Simulation summary

Pd3AuH (space group Pm-3m) | DFT-PBE | formation energy from the elements -0.1 eV atom⁻¹
CaRhPdGe2 (space group I-4m2) | DFT (r2SCAN) | atomic volume 18 Å^3/atom
PtSn2 (space group Pnnm) | DFT (r2SCAN) | atomic volume 24 Å^3/atom; vs experimental value: PtSn2 (Fm-3m): volume 22.25 Å³/atom (diffraction)
Ba2CaUO6 (space group P2_1/c), temperature: 300 | DFT (r2SCAN) | four-phonon contribution to the total scattering rate of heat-carrying phonons at room temperature (BTE, r2SCAN) 21 % | r2SCAN BTE mean free path Λ50 at 50% thermal conductivity accumulation at room temperature 13.5 nm
Cs2Ba2NH3 (space group R-3m) | r2SCAN+rVV10 | atomic volume 26 Å^3/atom
KMn4As3 (space group P4/mmm) | hybrid DFT (HSE06) | calculated bandgap 1.2 eV
hexagonal MoP | r2SCAN, Reuss's bound at 300 K | bulk modulus (Reuss bound) at room temperature calculated with r²SCAN 219 GPa; vs experimental value: bulk modulus 213 GPa (WC-type hexagonal, powder, 300 K, high-pressure synchrotron XRD)
Pb2(BO3)I (space group P321) | r2SCAN+rVV10 | crystallographic density Dx 6.41 g/cm^3 | decomposition energy (negative if stable) -10 meV per atom | cohesive energy of the solid 4.94 eV atom⁻¹